DFT results

We ran r²SCAN+rVV10 on Bi₂S₂AtI (Pmm2) and found that its electron effective mass m* is 0.25 m₀.
When MnP-type vanadium arsenide (spin polarisation off) is calculated with r2SCAN, the V/N is 15.2 Å³/atom.
When CaCoSi (P4/nmm) is calculated with r²SCAN+rVV10, the calculated density is 3.91 g/cm³, the cohesive energy Ec is 4.49 eV per atom and the total DOS at the Fermi energy is 0.425 per eV per atom.
When Mg₂TiB₆ (P6/mmm) is calculated with PBEsol, the electrical resistivity of a square nanowire 8 nm wide at room temperature is 20.0 μΩ cm.
When LiAgIn₂ (F4̄3m) is calculated with r2SCAN, the net magnetization is 0.00 μB per atom.
When Th₃C₂As (Fddd) is calculated with r2SCAN, the V/N is 22.1 Å³/atom.
We ran r²SCAN+rVV10 on ZnBeSi₂O₆ (R3̄) and found that its enthalpy of formation is -2.70 eV per atom.
We ran r²SCAN with independent particles and HSE06's gap, at long wavelengths on MgTa2O3N2 (Cmcm) and found that its long-wavelength birefringence in the independent-particle approximation is 0.440 and its independent-particle refractive index in the long-wavelength limit is 2.34.
We ran HSE06 on TlCuZrSe3 (Cmcm) and found that its net magnetization is 0.00 μB per atom.
We ran r²SCAN+rVV10 on Cd₇Te₆I₂ (P4̄m2) and found that its electron effective mass m* is 0.14 m₀.
We ran PBEsol on Be₂Br₃F (P3̄1m) and found that its net magnetization is 0.00 μB per atom.
When RbIn₄ (I4/mmm) is calculated with r2SCAN, the r2SCAN square-wire resistivity ρ (w = 8 nm, T = 300 K) is 38.3 μΩ cm.
When rhombohedral BTO is calculated with at 0 K, r²SCAN+rVV10, the maximum rij^S is 32.74 pm/V, the n³r^S in the optimum orientation is 397.0 pm/V and the maximum clamped n³r/ε (ε along the applied field) is 11.56 pm/V.
We ran r²SCAN+rVV10 on cesium dibromochloride (P2/m) (gap: HSE06, wavelength: 589, thickness: 500) and found that its computed Kane energy EP of the lowest direct interband transition is 0.00 eV.
We ran r2SCAN on scheelite scandium vanadate and found that its static dielectric constant κ is 21.8.
We ran r2SCAN on Ni3ZnGaSn (P-6m2) and found that its net magnetization is 0.00 μB per atom.
When PbHf₂O₅ (Amm2) is calculated with HSE06, the computed band gap Eg is 3.65 eV.
When NbRu (P4/mmm) is calculated with r2SCAN, the net magnetization is 0.00 μB per atom.
We ran r2SCAN on KNO (P2₁/c) and found that its V/N is 15.6 Å³/atom.
We ran an optimally tuned hybrid (PBE-based) on LuI₂Br (C2/m) and found that its tuned short-range exact-exchange admixture is 45.0 % and its second central moment of the Wannier function used in the tuning procedure is 2.42 Å².
When Tl₃V₅O₁₄ (P31m) is calculated with PBEsol, the V/N is 16.2 Å³/atom. Experimentally, Tl3V5O14 (P31m) has a volume of 15.29 Å³/atom (296 K, diffraction).
We ran PBE on Hf4Mo3Pt (Im-3m) and found that its calculated density is 13.64 g/cm³, its decomposition energy (negative if stable) is 75 meV/atom, its cohesive energy Ec is 6.57 eV per atom and its total DOS at the Fermi energy is 1.01 per eV per atom.
When MgAl₂Te₄ (R3̄m) is calculated with r²SCAN+rVV10, the decomposition energy (negative if stable) is 33 meV/atom.
When GaTeI (Pmn2₁) is calculated with r²SCAN+rVV10, the net magnetization is 0.00 μB per atom.